Calculated properties

compound  space group  case  functional  remark  result  lab value
Mg₃CdS₄  P4̄3m, cubic  -  evGW0@PBEsol  -  calculated band gap 4.3 eV  -
SrPtCl₆  R3̄m, rhombohedral  -  r2SCAN+D3(BJ)  doubtful  electron effective mass 0.42 m_e  -
ZrS₃  Cmcm, orthorhombic  under uniaxial strain of +1% in the [001] direction  rev-vdW-DF2  doubtful  hole mass (harmonic mean over directions) 2.053 m_e  unstrained ZrS3 (P21/m): hole mass 0.87 m_e (along b, nano-ARPES)
N  P6₃/mmc, hexagonal  +1% isotropic strain within the (0001) plane  HSE06+D3  doubtful: two programs disagree under rev-vdW-DF2  volume 22 Å³/atom  -